First-principles data

Formula; Symmetry; Case; Functional; Remark; Result; experimental value
hexagonal La2O3; -; +1.5% (0001) biaxial strain; HSE06@PBE; -; theoretical smallest direct gap 5.828 eV; La2O3 (C-form, Ia-3): optical gap = 5.6 eV (film, onset of strong absorption, UV absorption edge)
MgZn5O6; Cm, #8; -1.6% (001) biaxial strain; SevenNet-l3i5 (machine-learned potential); -; "energy relative to the unstrained cell 3.303 meV/atom; mean in-plane stress, positive in tension -2.689 GPa"; -
FeTaS4; P-6m2, #187; +4.5% (0001) biaxial strain; WC; -; "density of states within about 0.2 eV of the Fermi level 0.713 states/eV per atom; spin polarisation near the Fermi level -23.90 %; largest spin moment on one atom 1.736 μB"; -
beta-Li3Sb; -; -; SevenNet-0 (machine-learned potential); -; "shear modulus (Hill average) 14.97 GPa; Young's modulus (Hill average) 39.79 GPa; elastic constant C11 46.06 GPa; elastic constant C12 35.14 GPa; elastic constant C44 28.58 GPa"; -
GaAlPSb; Pmm2, #25; -; LDA; without LO-TO splitting; highest zone-center phonon frequency 407 cm⁻¹; -
2H-GaAs; -; -; HSE; -; theoretical band gap 1.41 eV; GaAs (phase not stated): band gap = 1.4 eV (cesiated surface)
Tl2S; -; ultrathin sheet; LDA; -; electron affinity 3.69 eV; -
ScNbN2Cl2; P-6m2, #187; -; GGA-PBEsol; -; formation energy -1.07 eV per atom; -
CrWMoC2; R3m; -; PET-OMat-S (machine-learned potential); -; "elastic constant C44 53.61 GPa; Poisson's ratio (Hill average) 0.370; longitudinal speed of sound in a polycrystal 5.939 km/s; transverse speed of sound in a polycrystal 2.698 km/s; elastic Debye temperature 407.3 K"; -
Ga2TeSe; R3m; -; PBE+D3(BJ); -; bulk modulus 29 GPa; -
Pd5CoSi2Ge; Amm2, #38; -3% [100] uniaxial strain, lateral dimensions fixed; GGA-PBEsol; -; "density of states within about 0.2 eV of the Fermi level 0.439 states/eV per atom; energy relative to the unstrained cell 8.851 meV/atom; uniaxial stress, positive in tension -6.916 GPa"; -
cubic PbTiO3; Pm-3m, #221; P = 6 GPa; GGA-PBE; without LO-TO splitting; highest zone-center phonon frequency 494 cm⁻¹; PbTiO3 (tetragonal perovskite, P4mm) at ambient pressure: highest zone-centre phonon = 626.8 cm⁻¹ (ceramic, 300 K, unpolarised Raman)